Calculated properties

| compound | space group | system | experiment | method | remark | calculated VBM–CBM gap [eV] |
|---|---|---|---|---|---|---|
| chalcopyrite ZnSiAs2 | I-42d | - | band gap 1.7 eV (chalcopyrite, 300 K, direct) | HSE | - | 1.8 |
| NaMgH3 | R-3c | - | - | HSE | - | 4.6 |
| orthorhombic Al₄SiO₄ | Cmc2₁ | - | - | r²SCAN | - | 3.3 |
| monoclinic Cs₄Sb₂O₅ | Cm | - | - | HSE | - | 3.8 |
| rhombohedral LiSbTeO₆ | R3 | - | - | HSE | - | 3.3 |
| CaAl2ThO6 | P21/m | - | - | DD-r²SCANH with spin-orbit coupling | - | 7.5 |
| Ba2Cu7Sb | P312 | - | - | r²SCAN | - | 0.0 |
| tetragonal CaPb₂I₆ | I4̄m2 | start: r²SCAN | - | GW (G₀W₀@r²SCAN) | - | 2.9 |
| tetragonal La₂CdSe₄ | I4̄2d | - | - | r²SCAN+rVV10 | - | 1.6 |
| hexagonal PbThF₆ | P6̄m2 | - | - | r²SCAN+rVV10 | - | 4.4 |
| tetragonal UAu₂Si₂ | I4/mmm | - | band gap 0 eV (a metal, no gap) | r²SCAN | - | 0.0 |
| rhombohedral Ca₂Cd₂ZnO₅ | R3̄m | - | - | HSE | - | 2.7 |
| rhombohedral NaLuTe₂ | R3̄m | - | - | HSE | - | 1.9 |
| orthorhombic Sr₄CoNbO₈ | Cmmm | - | - | r²SCAN+U | - | 2.3 |
| orthorhombic dicalcium silicide | - | - | band gap 0.9 eV (298 K) | r²SCAN | - | 0.5 |
| orthorhombic ordered IrGe₀.₅Si₀.₅ | Pmc2₁ | - | - | r²SCAN | - | 0.0 |
| orthorhombic uranyl dibromide | Pnma | - | - | r²SCAN | - | 1.6 |
| orthorhombic Re₂SiB | Cmcm | - | - | r²SCAN | - | 0.0 |
| RbTlF2 | P4/nmm | - | - | r²SCAN+rVV10 | - | 4.0 |
| rhombohedral Na₃ScBr₆ | R3̄ | - | - | an optimally tuned hybrid with spin-orbit coupling | - | 6.6 |
| orthorhombic RaNiPdSi₂ | Pbcm | - | - | HSE | - | 0.0 |
| MgGaIO6 | P312 | - | - | r²SCAN+rVV10 | - | 1.6 |
| scheelite-type dysprosium orthoniobate | - | - | DyNbO4 (monoclinic fergusonite, C2/c): band gap 4.9 eV (powder, 300 K, diffuse reflectance) | HSE | 4f levels left out | 5.5 |
| cubic LiYPtPb | F4̄3m | - | - | r²SCAN | - | 0.3 |
| ZnAl2Se4 | I-4 | - | band gap 3.5 eV (single crystal, 298 K) | HSE06+D3 | - | 3.5 |
| Be3Te2I2 | P-4m2 | - | - | HSE | - | 2.9 |
| hexagonal NaBaHTe | P6̄m2 | - | - | HSE | - | 2.5 |
| trigonal MgZn₂F₆ | P3̄1m | - | - | HSE | - | 7.1 |
| tetragonal Ca₃Y₂Pd₅ | P4/mmm | - | - | r²SCAN | - | 0.0 |
| tetragonal ordered MgTe₀.₂₅Se₀.₅S₀.₂₅ | P4̄m2 | - | - | r²SCAN+rVV10 | - | 2.5 |
| orthorhombic Tl₂AgSeBr | Pnma | - | - | HSE06+D3 | - | 1.5 |
| rhombohedral ordered Ga₀.₅Al₁.₅O₃ | R3 | - | Ga0.5Al1.5O3 (alloy, R-3c): band gap 7.88 eV (film, XPS energy-loss onset) | r²SCAN | - | 5.7 |